Simulation summary

Within DFT (PBEsol), CuAl4 [#139] is found to have a mean atomic volume of 14.8 Å3/atom.
willemite-II Si3N4 [I-43d] was studied in PET-OMAD-S (machine-learned potential), where its mean atomic volume equals 9.6 Å3/atom. Measurements on Si3N4 (P63/m) find a volume of 10.39 Å³/atom (150 K, diffraction).
Within EAM (force field), Fe4Co3Pd [#65] is found to have a mean atomic volume of 11.8 Å3/atom.
Within PBE+D3(BJ), W4SSe7 [#156] (-3% uniaxial deformation along [11-20]) is found to have a mean atomic volume of 19.1 Å3/atom.
Within vdW-DF2, TiRu2IrO8 [#10] (+1.6% uniaxial deformation along [100]) is found to have a mean atomic volume of 11.5 Å3/atom.
RuRh2Ni3Al6 [#25] was studied in DFT (PBEsol), where its mean atomic volume equals 12.5 Å3/atom.
NdFe4B4 [#86] was studied in DFT (PBE), where its mean atomic volume equals 10.5 Å3/atom.
Ti3W2VN6 [#38] (pressure: 6 GPa) was studied in DFT (LDA), where its mean atomic volume equals 9.0 Å3/atom.
Ge2Sb2S2Te3 [Cm] was studied in DFT (r2SCAN), where its mean atomic volume equals 30.1 Å3/atom.
TiNbN2 [P4/mmm] was studied in DFT (PBEsol), where its mean atomic volume equals 9.9 Å3/atom.
Within optB86b-vdW, hcp Ru [#194] (+1.5% isotropic strain within the (0001) plane) is found to have a mean atomic volume of 13.8 Å3/atom. Experiment gives unstrained Ru (P63/mmc) a volume of 13.57 Å³/atom (diffraction).
Cu3S2Se [#187] (-4.5% isotropic strain within the (0001) plane) was studied in DFT (LDA), where its mean atomic volume equals 15.8 Å3/atom.
HfTiO4 [#8] (-2% uniaxial deformation along [010]) was studied in PET-OMat-S (machine-learned potential), where its mean atomic volume equals 13.4 Å3/atom.
Within PET-OMat-S (machine-learned potential), ZrTiS4 [#115] (pressure: 8 GPa) is found to have a mean atomic volume of 18.2 Å3/atom.
Within MACE-MPA-0 (machine-learned potential), HfGe3O8 [#71] is found to have a mean atomic volume of 10.5 Å3/atom.
Within DFT (PBE), MoPtSi [#216] is found to have a mean atomic volume of 17.3 Å3/atom.